When rhombohedral ordered Ga1.5Al0.5O3 in R3 (uniaxial [0001] strain of +1.5%, laterally clamped) is calculated with RPBE, the computed band-gap energy is 3.39 eV. When Ga1.5Al0.5O3 (alloy, monoclinic beta, C2/m) is measured, the band gap is 5.15 eV (film, XPS energy loss onset).
We ran DFT (PBE) on bcc Mo and found that its volume is 15.8 Å³/atom. As measured, it has a volume of 15.59 Å³/atom (diffraction).
When CsCl-type RuSi is calculated with PET-OMAD-S (machine-learned potential) (remark: without LO-TO splitting), the top zone-centre optical mode is 241 cm-1.
When MgZn3S4 in Pm is calculated with DFT (PBEsol), the mean distance between the sulfur site and the 4 closest atoms is 2.354 angstrom.
When tetragonal lead aluminum zirconium oxide PbAl2ZrO6 in P4/mmm is calculated with MACE-MPA-0+D3(BJ) (machine-learned potential), the lowest zone-center optical phonon frequency (negative if imaginary) is -223.4 cm-1.
We ran DFT (PBE) on a sheet of CoCl2 and found that its E_vac − E_CBM is 5.92 eV.
When PtPdVSi in Pmc21 is calculated with DFT (PBE), the net magnetization is 0.33 μB per atom.
We ran DFT (PBE) on Zr2CrN in P63/mmc and found that its density of states within about 0.2 eV of the Fermi energy is 0.589 states/eV per atom, its spin polarisation of the electronic states near the Fermi level is 1.45 % and its highest spin magnetic moment among all atomic sites is 2.341 μB.
We ran mBJ on rhombohedral ordered PbZr0.5Ti0.5O3 in R3m (+1% biaxial strain parallel to (0001)) and found that its hole conductivity effective mass (directional harmonic mean) is 0.768 mₑ.
We ran DFT (PBEsol) on rhombohedral ordered Sc0.5In0.5N in R-3m (+1% biaxial strain parallel to (10-10)) and found that its E(ε) − E(0) is 2.907 meV atom⁻¹ and its average in-plane stress (σ_xx + σ_yy)/2 (tensile > 0) is 3.818 GPa.
We ran DFT (PBE) on NiAs-type AlAs in P63/mmc (pressure: 4 GPa) (remark: doubtful) and found that its mean Fermi velocity ⟨v_F⟩ is 6.615 10⁵ m/s.
When rhombohedral HfSiC2 in R3m is calculated with DFT (PBEsol), the volume is 13.0 Å³/atom.
When antifluorite Ir2P is calculated with DFT (PBE), the volume is 14.5 Å³/atom. When it is measured, the volume is 14.19 Å³/atom (diffraction).
When YPb3 in Pm-3m is calculated with optB88-vdW, the formation enthalpy is -0.31 eV/atom. In experiments on it, the formation enthalpy is -112.1 kJ/mol, or -0.2905 eV/atom (direct isoperibol calorimetry).
When tetragonal intermetallic TiCo in P4/nmm is calculated with DFT (PBE), the density of states within about 0.2 eV of the Fermi energy is 1.026 states/eV per atom, the mean Fermi velocity ⟨v_F⟩ is 2.214 10⁵ m/s, the spin polarisation of the electronic states near the Fermi level is -28.89 % and the highest spin magnetic moment among all atomic sites is 1.273 μB.
We ran r2SCAN meta-GGA on β-brass (CuZn) in Pm-3m and found that its density of states within about 0.2 eV of the Fermi energy is 0.236 states/eV per atom and its mean Fermi velocity ⟨v_F⟩ is 14.06 10⁵ m/s.
We ran DFT (PBEsol) on tetragonal intermetallic AlNiCu in I4mm and found that its formation enthalpy is -0.36 eV/atom.
We ran DFT (PBE) on Ti2TaNi2Al11 in P4mm (+3% biaxial strain in the (100) plane) and found that its density of states within about 0.4 eV of the Fermi energy is 0.431 states/eV per atom, its E(ε) − E(0) is 16.03 meV atom⁻¹ and its average in-plane stress (σ_xx + σ_yy)/2 (tensile > 0) is 5.589 GPa.
We ran DFT-LDA on cubic hafnium platinum germanide HfPtGe in F-43m (with the lattice vectors of TiPtGe) (remark: without LO-TO splitting) and found that its top zone-centre optical mode is 224 cm-1.
When tetragonal ordered Hf0.5Zr0.5O2 in P-4m2 (-0.8% biaxial strain parallel to (001)) is calculated with PET-MAD-S 1.6 (machine-learned potential), the E(ε) − E(0) is 2.660 meV atom⁻¹ and the average in-plane stress (σ_xx + σ_yy)/2 (tensile > 0) is -4.807 GPa.
We ran PET-OMat-S (machine-learned potential) on cubic BaSi2 and found that its lowest zone-center optical phonon frequency (negative if imaginary) is 53.26 cm-1.
When monoclinic intermetallic Fe2CoPt in P2/m (with the lattice vectors of Fe2CoNi) is calculated with DFT-LDA, the net magnetization is 1.59 μB per atom.
When tetragonal silver oxide AgO in P42/mmc (+1.6% biaxial strain parallel to (001)) is calculated with DFT (PBE), the density of states within about 0.2 eV of the Fermi energy is 0.424 states/eV per atom, the mean Fermi velocity ⟨v_F⟩ is 3.696 10⁵ m/s, the E(ε) − E(0) is 2.478 meV atom⁻¹ and the average in-plane stress (σ_xx + σ_yy)/2 (tensile > 0) is 1.625 GPa.
We ran DFT-LDA on cubic cesium rubidium tin chloride CsRbSnCl6 in F-43m (remark: doubtful) and found that its hole conductivity effective mass (directional harmonic mean) is 1.246 mₑ.